Calculated properties

AlSiP3 (#62) by r2SCAN -> volume 18 Å³/atom [lab value: volume 17.61 Å³/atom (diffraction)]
La2Au3In5 (Cmc21) by r2SCAN -> density 9.98 g/cm³, energy above competing phases -4 meV/atom, cohesive energy 3.69 eV/atom, states at Fermi level 0.42 per eV per atom
HgCuAgSiSe4 (#82) by HSE06 -> formation energy -0.4 eV/atom
Hf2Nb2C3 (R-3m), (10-17) surface by r2SCAN -> work function 4.0 eV
gallium ruthenium oxide GaRuO4 (#14) by r2SCAN -> volume 10 Å³/atom
orthorhombic perovskite YLaO3 by r2SCAN+rVV10, with faces that a learned potential relaxed and DFT didn't -> formation energy of a 5 nm particle, from slabs that a learned potential relaxed and DFT didn't -3.657 eV per atom
potassium selenide K2Se5 (#19) by r2SCAN+rVV10 -> calculated band gap 1.0 eV
ZnCdGe2P4 (#82) by HSE06 -> complexity factor of the holes in HSE06 1.5, hole mass in HSE06, in the lightest direction 0.45 mₑ, hole mass in HSE06, in the heaviest direction 0.52 mₑ, least vertical distance from the holes' band to the next, near its edge, in HSE06 0.00 eV, assured complexity factor of the holes in HSE06 1.5, assured density-of-states mass of the holes in HSE06 0.63 mₑ
RuMg7Li8Rb8O16 (#8) by r2SCAN -> magnetic moment 0.0 μB/atom
yttrium manganese tungsten oxide YMnW2O8 (#2) by r2SCAN+U -> energy of a vacancy of O in a face 5.17 eV
copper aluminum chromium sulfide CuAlCr4S8 (#216) by HSE06 -> calculated least direct gap 2.12 eV
Al2SbAs (#115) by r2SCAN+rVV10 -> share of the equilibrium shape on {001} 0.0 %
α-W2ZrO8 by r2SCAN -> density 4.99 g/cm³, energy above competing phases 47 meV/atom, cohesive energy 6.69 eV/atom [lab value: density 5.0345 g/cm³ (cubic, ordered, 0.3 K)]
calcium bismuth oxide Ca3Bi2O (#63) by r2SCAN+rVV10 -> calculated band gap 0.0 eV
Cu2HgSnTe3S (Cm) by r2SCAN -> calculated band gap 0.0 eV
hafnium titanium oxide Hf3TiO8 (#2), Cr substitutional on Hf by the study of a defect in HSE06 (with r2SCAN's lattice and size correction) -> defect's donor level by HSE06, below the conduction-band bottom 3.52 eV, defect's acceptor level by HSE06, above the valence-band top 1.69 eV, defect's deepest level by HSE06, from the nearer band edge 1.69 eV
strontium lanthanum aluminum oxide SrLaAl3O7 (#35), (201) surface by r2SCAN (remark: may be polar) -> surface energy 1.5 J/m2
Ni2GaO4 (Fd-3m), (311) surface, slab: large by r2SCAN -> adsorption energy of F by r2SCAN -0.274 eV
anti-Ruddlesden-Popper Sr4P2O (#139) by r2SCAN -> formation energy -1.8 eV/atom
sodium barium indium oxide NaBa2InO4 (#123) by r2SCAN -> volume 20 Å³/atom
titanium tin oxide Ti3SnO8 (#71) by r2SCAN+U -> formation energy -2.9 eV/atom
Mo7CrCa8Ba8F56 (#1) by r2SCAN+U -> bulk modulus 51 GPa
NaAgBi intermetallic (#129) by r2SCAN+rVV10 -> formation energy -0.2 eV/atom
calcium bismuth oxide CaBi2O4 (#12) by the RPA on parting layers (on PBEsol's orbitals, with r2SCAN+rVV10's spacing and relaxation) -> exfoliation energy by the RPA 16.4 meV/Å²
chalcopyrite BeSiSb2 (#122) by HSEsol -> formation energy 0.0 eV/atom
monoclinic BiSrO3, P in an interstitial position by r2SCAN -> volume that one added P atom takes up 50.6 Å³
zinc aluminum telluride ZnAl2Te4 (#82) by r2SCAN+rVV10 -> volume 31 Å³/atom
lanthanum gallium hafnium oxide La3Ga5HfO14 (#150) by HSE06 -> calculated least direct gap 5.59 eV, calculated band gap with spin-orbit coupling 5.54 eV
LaCu4AsP2 (P4/nmm) by r2SCAN -> calculated band gap 0.0 eV
scandium hafnium silicide Sc5Hf5Si6 (#38) by r2SCAN -> formation energy -0.8 eV/atom
Co2RuSn (Fm-3m), (221) surface by r2SCAN -> work function 4.8 eV
FeB-type LaSi by r2SCAN+rVV10 -> magnetic moment 0.0 μB/atom